Q: What does MACE-MPA-0 (machine-learned potential) give for W₂C (#140)?
A: The volume is 11.9 Å³ per atom.

Q: What does PET-OMAD-S (machine-learned potential) give for InGa3As4 (Cm)?
A: The volume is 24.0 Å³ per atom.

Q: What does r2SCAN-L give for Ga2SbAs (I-42d)?
A: The volume is 25.8 Å³ per atom.

Task: estimate the DFT (LDA) result for ordered GeSe₀.₅Te₀.₅ (#160) (+3% uniaxial strain along [1-100]).
Answer: volume 25.1 Å³ per atom

Task: estimate the Stillinger-Weber (force field) result for CdHg3Se4 (P-43m).
Answer: volume 28.0 Å³ per atom

Q: What does DFT-PBEsol give for Co3PtGeSi3 (R3)?
A: The volume is 11.8 Å³ per atom.

Task: estimate the SOGGA result for PbCd₅Te₃S₃ (#1).
Answer: volume 29.8 Å³ per atom

Q: What does DFT-r2SCAN give for Hf₂Zr₂Al₃ (#191)?
A: The volume is 19.4 Å³ per atom.

Task: estimate the DFT (LDA) result for delta-Pd2Al3 (P-3m1) (at 1.5 GPa).
Answer: volume 15.2 Å³ per atom

Task: estimate the PET-OMAD-S (machine-learned potential) result for Be₆ZnS₂Se₅ (#160).
Answer: volume 16.8 Å³ per atom

Task: estimate the HSE06+D3 result for ordered Zn₀.₂₅Cd₀.₇₅At₂ (#164).
Answer: volume 38.8 Å³ per atom

Q: What does DFT-HSE06 give for Au₂HgSiSSe₃ (#8)?
A: The volume is 26.3 Å³ per atom.

Q: What does DFT-PBEsol give for MoRu₃ (#139)?
A: The volume is 13.8 Å³ per atom.

Experiment gives SiC (P63mc) a volume of 10.34 Å³/atom (8-layer polytype, diffraction).
Task: estimate the DFT-PBEsol result for 8H-SiC.
Answer: volume 10.3 Å³ per atom

In the lab, unstrained MoN (P63mc) shows a volume of 10.01 Å³/atom (diffraction).
Task: estimate the MS-PBEl result for MoN (#194) (+2.4% biaxial strain in the (11-20) plane).
Answer: volume 10.4 Å³ per atom

When unstrained ZnAl2Se4 (I-4) is measured, the volume is 23.58 Å³/atom (diffraction).
Q: What does DFT-r2SCAN give for ZnAl2Se4 (I-42m) (+1% biaxial strain in the (110) plane)?
A: The volume is 24.4 Å³ per atom.